Formula & Symmetry & System & Method & Remark & Result & experimental value \\
\hline
Ti2TaNbO8 & Pnc2 & - & DFT-PBEsol & - & magnetic moment per atom 0.12 μ_B/atom & - \\
cinnabar mercury(II) telluride & - & +1% (0001) biaxial strain & DFT-PBE & - & average volume per atom 34.6 Å³/atom & unstrained HgTe (F-43m): volume = 33.85 Å³/atom (diffraction) \\
HfWN$_{2}$ & P$\bar{6}$m2 & - & DFT-r2SCAN & - & calculated electronic band gap 0.00 eV & - \\
WMoO$_{5}$ & C2/m & C2/m ordering, 86% unlike pairs & DFT-PBE & - & D(E) averaged from about 0.4 eV below to about 0.4 eV above E$_{F}$ 0.346 states/eV per atom; spin polarization P close to the Fermi level 4.97 %; maximum site-projected spin moment 0.610 Bohr magnetons & - \\
W$_{2}$MoSi$_{6}$ & C222 & +0.5% (100) biaxial strain & DFT (LDA) & - & calculated electronic band gap 0.00 eV & - \\
CoPt2Al & P3m1 & at 10 GPa & DFT-PBEsol & - & length of lattice vector a 2.713 Å; cell length c 8.259 Å; density 15.02 g/cm³; mean distance to the closest neighbouring atom 2.481 Å; ⟨d⟩ from the Pt site to its 12 NNs 2.710 Å & - \\
CaMn$_{2}$Ga$_{2}$ & I4/mmm & - & MACE-MPA-0 (machine-learned potential) & - & C$_{44}$ 47.47 GPa; isotropic Poisson ratio (VRH) 0.306 & - \\
cubic spinel cadmium indium oxide & - & - & DFT-r2SCAN & doubtful: it includes the strain energy of another functional's geometry & E$_{form}$ -1.72 eV/atom & - \\
cubic indium mononitride & - & +3% biaxial strain parallel to (111), zero out-of-plane strain & PET-MAD-S 1.6 (machine-learned potential) & - & min. optical phonon freq. at Γ (imag. as negative) 411.1 cm-1 & - \\
Hf$_{5}$TaN$_{6}$ & Amm2 & +1.6% biaxial strain parallel to (001), zero out-of-plane strain & SevenNet-0 (machine-learned potential) & - & energy relative to the unstrained structure 12.44 meV/atom; average in-plane stress (tensile positive) 10.40 GPa & - \\
tungsten(IV) selenide & P4$_{2}$/mnm & - & DFT (LDA) & - & D(E) averaged from about 0.2 eV below to about 0.2 eV above E$_{F}$ 0.640 states/eV per atom & - \\
TiSi$_{2}$O$_{6}$ & C2 & - & DFT-PBEsol & - & min. optical phonon freq. at Γ (imag. as negative) 75.02 cm-1; mean high-frequency relative permittivity 2.885; directionally averaged long-wavelength refractive index 1.699 & - \\
PbSrHfZrO6 & F-43m & - & DFT-PBEsol & - & m$_{e}$* 0.37 m0 & - \\
Bi$_{2}$OSe$_{2}$ & P4/nmm & - & PBEsol+D3 & - & calculated smallest direct gap 0.712 eV & - \\
Hf$_{5}$Nb & Pmm2 & same cell size and shape as Ti$_{5}$Nb & DFT-PBEsol & - & D(E) averaged from about 0.2 eV below to about 0.2 eV above E$_{F}$ 0.912 states/eV per atom & - \\
ReMoSTe$_{3}$ & P3m1 & - & DFT (LDA) & - & calculated electronic band gap 0.00 eV & - \\
ScTaC$_{2}$ & P6$_{3}$/mmc & - & PW91 & doubtful: it includes the strain energy of another functional's geometry & E$_{form}$ -0.70 eV/atom & - \\
K$_{6}$ZnS$_{4}$ & P6$_{3}$mc & uniaxially strained by +1.5% along [11$\bar{2}$0], zero transverse strain & DFT-PBEsol & - & energy relative to the unstrained structure 0.737 meV/atom; uniaxial tensile stress (negative in compression) 0.643 GPa & - \\
Heusler LiAg2Sn & Fm-3m & - & DFT (LDA) & - & average volume per atom 17.1 Å³/atom & volume = 17.90 Å³/atom (293 K, diffraction) \\
Y$_{2}$CdP$_{2}$Br$_{2}$ & R3m & -0.75% (0001) biaxial strain & DFT-r2SCAN & - & average volume per atom 29.2 Å³/atom & - \\
TaCu & P$\bar{6}$m2 & - & EAM (force field) & - & C$_{11}$ 75.18 GPa; C$_{12}$ 251.8 GPa; C$_{13}$ 53.77 GPa; C$_{33}$ 243.6 GPa; C$_{44}$ 27.83 GPa & - \\
Ag$_{9}$CuIn$_{2}$Sn$_{4}$ & Cm & +1% uniaxial strain parallel to [100] & MACE-MPA-0 (machine-learned potential) & - & energy relative to the unstrained structure 0.164 meV/atom; uniaxial tensile stress (negative in compression) 0.261 GPa & - \\
BaSr$_{2}$Zr$_{3}$O$_{9}$ & P$\bar{3}$m1 & - & DFT-r2SCAN & - & m$_{e}$* 0.51 m0 & - \\
aluminium diboride & P6/mmm & +0.75% (10$\bar{1}$0) biaxial strain & PET-OMAD-S (machine-learned potential) & - & min. optical phonon freq. at Γ (imag. as negative) 279.1 cm-1 & - \\
Au4AgIn2Sn & Pmm2 & - & DFT-r2SCAN & - & D(E) averaged from about 0.2 eV below to about 0.2 eV above E$_{F}$ 0.322 states/eV per atom & - \\
Ag$_{5}$Pd$_{3}$ & I4/mmm & - & EAM (force field) & - & C$_{44}$ 56.24 GPa & - \\
ordered NiGe$_{0.25}$Si$_{0.75}$ & Pm & - & DFT (LDA) & - & D(E) averaged from about 0.2 eV below to about 0.2 eV above E$_{F}$ 0.262 states/eV per atom & - \\
Ni$_{6}$MnO$_{8}$ & R$\bar{3}$m & -0.5% (0001) biaxial strain & DFT-PBE & doubtful & magnetic moment per atom 0.20 μ_B/atom & - \\
ordered Zr$_{0.5}$Ti$_{0.5}$O$_{2}$ & P2$_{1}$/m & external pressure of 5 GPa & DFT-PBE & - & m$_{e}$* 1.07 m0 & - \\
2H-lead diiodide & P$\bar{3}$m1 & -3.6% biaxial strain parallel to (0001), zero out-of-plane strain & PBE+D3(BJ) & - & static dielectric constant κ 15.4 & unstrained PbI2 (P-3m1): static permittivity = 20.8 (at 0.5 to 1 MHz) \\
FeNiB$_{2}$ & Amm2 & +2.4% (001) biaxial strain & DFT-PBE & - & distance from Fe to its farthest first-shell neighbor 2.203 Å; relative change in the (001) interplanar spacing -1.649 % & - \\
RhCoAl$_{4}$ & P4/mmm & - & MACE-MPA-0 (machine-learned potential) & - & Voigt–Reuss–Hill shear modulus 67.76 GPa; Young's modulus (Voigt–Reuss–Hill average) 173.7 GPa; C$_{11}$ 249.9 GPa; C$_{12}$ 53.17 GPa; C$_{13}$ 72.24 GPa; C$_{33}$ 307.8 GPa & - \\